DFT results

crystal & symmetry & system & theory & volume [Å³ per atom] & expt. \\
\hline
SnBi$_{2}$Te$_{4}$ & I$\bar{4}$m2, no. 119 & uniaxial [001] strain of +1% & MACE-MPA-0 (machine-learned potential) & 36.0 & - \\
Li$_{2}$SbNbO$_{6}$ & R$\bar{3}$, no. 148 & uniaxial [11$\bar{2}$0] strain of +2% & PBEsol & 10.6 & - \\
InGaPAs & R3m, no. 160 & biaxial ε$_{∥}$ = -0.75%, (0001) plane & GFN1-xTB (tight binding) & 24.2 & - \\
PtCu & Amm2, no. 38 & - & PBE & 14.8 & - \\
beta-indium(II) selenide & - & - & PBEsol+D3(BJ) & 27.6 & - \\
Ga$_{3}$AlO$_{6}$ & R3, no. 146 & biaxial ε$_{∥}$ = +4.5%, (0001) plane & PET-OMat-S (machine-learned potential) & 10.4 & - \\
GeS (germanium(II) sulfide) & F$\bar{4}$3m, no. 216 & at 2 GPa & PBEsol & 25.6 & GeS (Pnma) at ambient pressure: volume 20.54 Å³/atom (diffraction) \\
GeHfO4 & P-3m1 & P3m1 order with 25% unlike pairs & r²SCAN+rVV10 & 24.7 & GeHfO4 (I41/a): volume 10.34 Å³/atom (diffraction) \\
ScFeGe & P$\bar{6}$2m, no. 189 & uniaxial [0001] strain of +0.8% & CHGNet 0.3.0 (machine-learned potential) & 16.0 & - \\
Zn$_{5}$S$_{3}$Se$_{2}$ & Cm, no. 8 & - & PET-MAD-S 1.6 (machine-learned potential) & 20.8 & - \\
Nb2NAsO & P2/m & at 6 GPa & PBEsol & 17.3 & - \\
Ba3Zr2SnO9 & P4/mmm & at 3 GPa & LDA & 13.9 & - \\